Simulation summary

1. Ag1 Al1 Se4 Sn1 (I-4), Be on the Al site (Be_Al): the study of a defect (r2SCAN, against HSE06's band edges) defect formation energy at mid-gap under the most favorable growth conditions 0.40 eV
2. As1 Si1 Ti1 (P4/nmm): r2SCAN, at 300 K with vibrations phonon-corrected volume V at 300 K from the r2SCAN meta-GGA 15.89 Å³ per atom
3. Al11 O18 Rb3 (P21/m): r2SCAN+rVV10 crystallographic density D_x 3.68 g/cc, formation energy ΔE_cp relative to the most competing phases 48 meV atom⁻¹, cohesive energy of the solid 6.09 eV per atom
4. K2Y3BO4N2 (R-3m): PBEsol ΔSCF, scaled to measurement estimated lowest 4f→5d absorption energy of Ce³⁺ 2.47 eV
5. Mn4NiBi4 (P4/mcc): r2SCAN meta-GGA formation energy per atom 0.00 eV per atom
6. N2 Zn1 Zr1 (Pna21), treated as non-magnetic: HSE06 hybrid DFT theoretical min. direct gap 4.12 eV, crystallographic density D_x 5.64 g/cc
7. Al1 Co3 Ni1 Si3 (Pm): r2SCAN meta-GGA (remark: the magnetic order is undecided) largest local moment 0.72 μB, magnetization 0.18 T, magnitude of the spin polarization at the Fermi level 30 %, FM stabilisation energy against the most favourable competing order 3 meV per magnetic atom
8. Mg12 Nd1 (I4/mmm): r2SCAN meta-GGA volume per atom 23.9 Å³ per atom [experiment: volume 24.24 Å³/atom (diffraction)]
9. Ca2 N2 Ru1 (I4/mmm): r2SCAN meta-GGA bulk modulus B_0 88 GPa
10. L12 LaPd3 (Pm-3m): r2SCAN meta-GGA volume per atom 18.5 Å³ per atom [experiment: volume 18.85 Å³/atom (diffraction)]
11. Mg1 O3 Zn2 (Cmc21): HSE06 hybrid DFT volume per atom 11.9 Å³ per atom
12. Sc4 Sr3 Zn10 (P-6m2): DFT (PBEsol) crystallographic density D_x 4.74 g/cc, formation energy ΔE_cp relative to the most competing phases 9 meV atom⁻¹, DOS at the Fermi level 0.80 per eV per atom
13. N6 Sc2 Ti3 (C2/m), interstitial He atom (He_i): r2SCAN meta-GGA (remark: in a cell of 22 atoms) He–host binding energy for a single guest atom -0.79 eV, partial atomic volume of a single added He atom 2.7 Å3
14. Ir1 Ti1 (Cmcm): r2SCAN meta-GGA formation energy per atom -0.95 eV per atom
15. F7 Ga1 Sn1 (P21): r2SCAN+rVV10 bulk modulus B_0 40 GPa
16. Hf1 Ir2 Pt4 Ti1 (I4/mmm): DFT (PBEsol) formation energy per atom -0.88 eV per atom